Ti2Nb3 [I4/mmm] / PBE / bulk modulus 139 GPa
stannite Cu2ZnSiS4 [I-42m] / r2SCAN / bulk modulus 88 GPa
calcium ferrite-type magnesium aluminium oxide [Pnma] / r2SCAN / bulk modulus 216 GPa [experiment: bulk modulus 213 GPa (calcium ferrite type, equation-of-state fit, K' fixed to 4)]
ordered HfGeTe0.5Se0.5 [P4/nmm] / r2SCAN / bulk modulus 47 GPa
PdPt2Hg [R-3m], NM calculation / r2SCAN / bulk modulus 191 GPa
rhodium monoarsenide [Pnma] / r2SCAN / bulk modulus 172 GPa
NbCo2Zn [Fm-3m] / r2SCAN / bulk modulus 179 GPa
L10 CuAu / r2SCAN / bulk modulus 158 GPa [experiment: CuAu (alloy, Fm-3m): bulk modulus 163 GPa ((C11+2C12)/3 from measured elastic constants)]
NaYMgF6 [P3] / r2SCAN / bulk modulus 89 GPa
WCr6Pt [Pm-3], no spin / r2SCAN / bulk modulus 271 GPa
LaPdSb [F-43m] / r2SCAN+rVV10 / bulk modulus 86 GPa
heterogenite (cobalt(III) oxyhydroxide) [R-3m], NM calculation / r2SCAN / bulk modulus 236 GPa
ThGaSi [I41md], no spin / r2SCAN / bulk modulus 105 GPa
Zr2N2S [P63/mmc] / r2SCAN / bulk modulus 171 GPa
Mn3GeC [Pm-3m] / r2SCAN / bulk modulus 100 GPa
CsAgSiAs2 [Cmme] / r2SCAN / bulk modulus 21 GPa
ErRuSi [Pnma] / PBE / bulk modulus 138 GPa
Be2As2O7 [Cm] / r2SCAN+rVV10 / bulk modulus 107 GPa
ferruccite (sodium borofluoride) / r2SCAN / bulk modulus 22 GPa
PbB2O3F2 [P31m] / r2SCAN+rVV10 / bulk modulus 85 GPa
CrMnOsGa [F-43m] / r2SCAN / bulk modulus 174 GPa
CaLa2Se4 [I-42d] / r2SCAN+rVV10 / bulk modulus 62 GPa
TiNiAl [Cmcm] / r2SCAN / bulk modulus 149 GPa
Ta2CuSnAs4 [I-42m] / r2SCAN / bulk modulus 69 GPa